ZrTaCSi (R3m), under an applied pressure of 6 GPa / PET-MAD-S 1.6 (machine-learned potential) / mean atomic volume 14.5 A^3/atom
Sr$_2$CoWS$_6$ (Fm$\bar{3}$m) / PET-OMat-S (machine-learned potential) / mean atomic volume 21.0 A^3/atom
Co$_2$PtSi$_6$ (P$\bar{3}$m1) / LDA / mean atomic volume 13.4 A^3/atom
CdBiO$_2$Cl (P2$_1$/m) / MACE-MPA-0+D3(BJ) (machine-learned potential) / mean atomic volume 19.1 A^3/atom; vs experiment: volume 18.65 Å³/atom (293 K, diffraction)
Tl3AsS3 (R3m), at 0.5 GPa / PBEsol / mean atomic volume 25.2 A^3/atom; vs experiment: Tl3AsS3 (R3m) at ambient pressure: volume 26.41 Å³/atom (diffraction)
Sr2TiTaO6 (P4/mmm), +0.75% biaxial strain in the (001) plane / PBEsol / mean atomic volume 12.6 A^3/atom
TiAl (P-6m2), +0.8% biaxial strain in the (11-20) plane / PBE / mean atomic volume 16.8 A^3/atom
K$_2$HN (R3m) / r2SCAN+rVV10 / mean atomic volume 20.1 A^3/atom
TaS (P$\bar{6}$m2) / MACE-MPA-0 (machine-learned potential) / mean atomic volume 15.4 A^3/atom
TaAs (I4$_1$md) / PBE / mean atomic volume 17.6 A^3/atom
As$_5$P$_3$O$_{12}$ (P1) / SevenNet-0+D3(BJ) (machine-learned potential) (remark: doubtful: it relaxed to a cell whose proportions differ from the given one's by over 8%) / mean atomic volume 14.8 A^3/atom
TlPbCl$_2$Br (Pmma), under an applied pressure of 6 GPa / LDA / mean atomic volume 24.5 A^3/atom
Ta$_2$O$_5$ (Cmmm), +1.5% [100] uniaxial strain / PET-OMat-S (machine-learned potential) / mean atomic volume 14.2 A^3/atom; vs experiment: unstrained Ta2O5 (Pmmm): volume 12.73 Å³/atom (diffraction)
ordered Ba$_{0.5}$Ca$_{0.5}$TiO$_3$ (I$\bar{4}$2m) / PBEsol / mean atomic volume 12.0 A^3/atom
MgLi2Sn (Fm-3m) / LDA / mean atomic volume 17.5 A^3/atom
Fe$_3$Co$_2$Ni (P4/mmm), +1% [001] uniaxial strain / EAM (force field) / mean atomic volume 11.4 A^3/atom
GaS (I4/mcm), at 2 GPa / r2SCAN / mean atomic volume 20.1 A^3/atom; vs experiment: GaS (P63/mmc) at ambient pressure: volume 21.57 Å³/atom (diffraction)
ordered Hf$_{0.5}$Zr$_{0.5}$Se$_2$ (Pc) / PBE / mean atomic volume 23.3 A^3/atom
Mg$_2$PbSbBr$_3$ (P4/mmm) / LDA / mean atomic volume 28.3 A^3/atom
Al$_3$PAs$_2$ (P3m1), (0001)-plane biaxial strain: +2.4% / r2SCAN / mean atomic volume 22.9 A^3/atom
SrBi2Ta2O9 (I4/mmm) / PET-OMAD-S (machine-learned potential) / mean atomic volume 13.3 A^3/atom; vs experiment: volume 13.85 Å³/atom (diffraction)
Co2Ni2Al3 (R-3m), -1.2% biaxial strain in the (0001) plane / MEAM (force field) / mean atomic volume 12.7 A^3/atom
PbSnSeTe (P4/mmm), (001)-plane biaxial strain: -1% / vdW-DF2 / mean atomic volume 35.3 A^3/atom
ordered Cd$_{0.5}$Hg$_{0.5}$S$_{0.5}$Te$_{0.5}$ (R3m) / Stillinger-Weber (force field) / mean atomic volume 29.1 A^3/atom